Crystal & Space group & Case & expt. & Method & Remark & Result \\
\hline
galena (PbS) & - & +2.4% uniaxial deformation along [001] & unstrained PbS (rocksalt, Fm-3m): smallest direct gap = 0.41 eV (300 K, direct) & GW (G0W0@PBEsol) & - & theoretical E$_g$ (direct) 0.802 eV \\
Al$_4$AsSb$_3$ & Cmmm & 2 GPa & - & r²SCAN & - & volume per atom 20 Å³ per atom \\
ZrSnS$_4$ & P2/m & 4 GPa & - & PBE+D3(BJ) & - & density of states N(E) averaged over approximately E$_F$ ± 0.2 eV 0.084 states/eV per atom \\
Ni$_3$Fe & R$\bar{3}$m & -2% uniaxial deformation along [11$\bar{2}$0] & unstrained Ni3Fe (Pm-3m): volume = 11.14 Å³/atom (diffraction) & PBEsol & - & volume per atom 10 Å³ per atom \\
Tl$_2$SnSe$_3$ & P$\bar{1}$ & - & - & LDA & - & average electron effective mass 0.25 m_0 \\
GaP & Pa$\bar{3}$ & - & GaP (F-43m): volume = 20.24 Å³/atom (diffraction) & RPBE & - & volume per atom 20 Å³ per atom \\
GeZnO$_2$ & P3m1 & - & - & PBE & doubtful & reciprocal of the direction-averaged inverse hole effective mass 0.643 m_0 \\
Mn$_6$ZnGaN$_2$ & Fm$\bar{3}$m & - & - & r²SCAN & - & density of states N(E) averaged over approximately E$_F$ ± 0.2 eV 0.694 states/eV per atom; spin polarization near the Fermi level -23.12 %; largest on-site spin moment 2.865 Bohr magnetons \\
Sn2Ge3S2Te3 & Cm & -2.4% uniaxial strain along [010] & - & PET-MAD-S 1.6 (machine-learned potential) & - & volume per atom 27 Å³ per atom \\
HfWN$_2$ & P$\bar{6}$m2 & - & - & SCAN & doubtful: it includes the strain energy of another functional's geometry & formation energy -0.9 eV per atom \\
InAlP$_2$ & P3m1 & - & Al0.5In0.5P (alloy, F-43m): smallest direct gap = 2.69 eV (film, 5 K) & PBEsol & - & theoretical VBM–CBM gap 1.4 eV \\
Y$_3$AlO$_6$ & Cm & - & - & PBE & - & average electron effective mass 0.44 m_0 \\
MgHfSi & P6$_3$/mmc & - & - & PBE & - & formation energy -0.2 eV per atom \\
SnS & P$\bar{6}$m2 & - & SnS (Pnma): volume = 24.19 Å³/atom (diffraction) & MACE-MPA-0 (machine-learned potential) & - & volume per atom 25 Å³ per atom \\
Ti$_3$VO$_8$ & Cmmm & - & - & WC & - & largest on-site spin moment 0.739 Bohr magnetons \\
CdCl$_2$ & Fm$\bar{3}$m & - & CdCl2 (phase not stated): band gap = 6.7 eV (35 K, approximate, onset of interband transition above exciton peak, reflectance) & PBEsol+D3(BJ) & - & theoretical VBM–CBM gap 1.4 eV \\
TaTi$_4$C$_5$ & R$\bar{3}$m & +3% uniaxial deformation along [0001] & - & PET-MAD-S 1.6 (machine-learned potential) & - & volume per atom 11 Å³ per atom \\
27R-SiC & - & -2.4% biaxial strain parallel to (0001) & unstrained SiC (27-layer polytype, R3m): volume = 10.34 Å³/atom (diffraction) & EDIP (force field) & - & volume per atom 10 Å³ per atom \\
2H-AlN & - & +1.5% strain along [11$\bar{2}$0], no Poisson relaxation & unstrained AlN (P63mc): electronic permittivity = 4.6 & PBEsol & - & lowest zone-centre optic mode frequency (negative when imaginary) 235.7 cm⁻¹; direction-averaged optical dielectric constant 4.594 \\
Au$_4$OS & P$\bar{4}$3m & - & - & PBEsol & - & reciprocal of the direction-averaged inverse hole effective mass 0.264 m_0; G$_{VRH}$ 2.99 GPa; Hill-averaged Young's modulus 8.89 GPa; elastic stiffness constant C$_{11}$ 106.1 GPa; elastic stiffness constant C$_{12}$ 99.07 GPa; elastic stiffness constant C$_{44}$ 2.69 GPa \\
LiAg$_2$Tl & I4/mmm & - & - & WC & - & density of states N(E) averaged over approximately E$_F$ ± 0.2 eV 0.317 states/eV per atom \\
MoSeTe & R3m & - & - & HSE06@PBE & - & theoretical E$_g$ (direct) 1.815 eV \\
t-ZrO$_2$ & - & under biaxial strain of +2% in the (110) plane, other dimensions fixed & unstrained ZrO2 (tetragonal, P42/nmc): band gap = 5.8 eV & GW (G0W0@PBE) & - & theoretical VBM–CBM gap 5.4 eV \\
InCuO & C2/m & - & - & SevenNet-l3i5 (machine-learned potential) & - & incompressibility 60 GPa \\
sphalerite (ZnS) & - & - & volume = 20.51 Å³/atom (diffraction) & revPBE+D3(BJ) & - & volume per atom 19 Å³ per atom \\
CoNiGeSi & Pmn2$_1$ & in the unit cell of NiPtGeSi & - & PBE & - & theoretical VBM–CBM gap 0.0 eV \\
rock-salt BaSe & - & +1.5% biaxial strain parallel to (001) & unstrained BaSe (Fm-3m): highest zone-centre phonon = 100 cm⁻¹ (infrared reflection TO mode) & PBEsol & without LO-TO splitting & highest Γ-point phonon frequency 114 cm⁻¹ \\
NaLiY$_2$S$_4$ & Cm & - & - & HSE06@PBE & - & theoretical E$_g$ (direct) 2.944 eV \\
LiAlS2 & R3m & - & - & PET-OMat-S (machine-learned potential) & - & G$_{VRH}$ 19.56 GPa; Hill-averaged Young's modulus 50.13 GPa; elastic stiffness constant C$_{11}$ 88.48 GPa; elastic stiffness constant C$_{12}$ 34.41 GPa; elastic stiffness constant C$_{13}$ 16.42 GPa; elastic stiffness constant C$_{33}$ 51.53 GPa \\
SbGaN$_2$ & P3m1 & - & - & SevenNet-0 (machine-learned potential) & - & volume per atom 17 Å³ per atom \\
WTiC & Pna2$_1$ & - & - & r²SCAN & - & density of states N(E) averaged over approximately E$_F$ ± 0.4 eV 0.395 states/eV per atom \\
MgSiO$_3$ & Imm2 & Imm2 starting structure & MgSiO3 (enstatite, Pbca): static permittivity = 8.23 (natural mineral) & PBEsol & - & ε(0) 12 \\